DFT results

alpha-PbO (P4/nmm) by PBE+D3(BJ) → mean atomic volume 20.3 Å^3/atom [lab value: volume = 19.83 Å³/atom (295 K, diffraction)]
In2Ga3YN6 (P3m1), ε_biax = -1.5% in the (0001) plane by DFT-PBEsol → mean atomic volume 13.5 Å^3/atom
Ba2ZrTiO6 (Amm2) by DFT-PBE → conduction-band effective mass 0.71 mₑ
γ-Si3N4 (Fd-3m) by PET-OMat-S (machine-learned potential) → bulk modulus K 302 GPa [lab value: bulk modulus = 308 GPa (γ)]
CuH4CoO4 (P-1), +1.6% uniaxial strain along [100], other dimensions held by rVV10 → average nearest-neighbor distance ⟨d_NN⟩ 1.188 Å, minimum distance from Cu to its nearest neighbors 1.999 Å, first-shell Cu bond distance (max.) 2.029 Å
Na2VMoO4 (C2/m) by DFT-PBEsol (remark: doubtful) → ΔH_f -1.92 eV atom⁻¹
perovskite TmCoO3 by PBE+U → mean atomic volume 10.2 Å^3/atom [lab value: volume = 10.13 Å³/atom (diffraction)]
SrPbHf2O6 (P4/mmm) by MACE-MPA-0 (machine-learned potential) → elastic stiffness constant C44 74.89 GPa, ν (Hill average) 0.272, isotropic aggregate V_P 5.760 km/s, transverse wave speed c_T in a polycrystalline solid 3.221 km/s, Debye temperature (elastic) 440.1 K